First-principles data

According to PET-MAD-S 1.6 (machine-learned potential), antifluorite Li₂Te [Fm3̄m] (+2.25% [001] uniaxial strain, lateral dimensions fixed) has a frequency of the lowest Γ-point optical mode (negative values denote imaginary frequencies) of 236.6 cm⁻¹.
At the PBEsol level, Sn₂ZnCdO₆ [R3] shows an orientationally averaged effective hole mass (harmonic average) of 2.513 m_0, a polycrystalline shear modulus in the Voigt-Reuss-Hill approximation of 44.95 GPa, a VRH Young's modulus of 122.5 GPa, a C11 of 275.9 GPa and a C12 of 143.5 GPa.
Experimentally, AgNaO (I-4m2) has a volume of 17.37 Å³/atom (diffraction). At the r2SCAN level, AgNaO [R3m] (remark: doubtful: it relaxed to a cell whose proportions differ from the given one's by over 8%) shows a mean atomic volume of 15 Å³/atom.
According to optB88-vdW, Hg-1223 (Cu₃Ca₂Ba₂HgO₈) (uniaxially strained by +2.4% along [100]) (remark: doubtful) has a density of electronic states g(E) within roughly 0.4 eV on either side of the Fermi level of 0.149 states/eV per atom.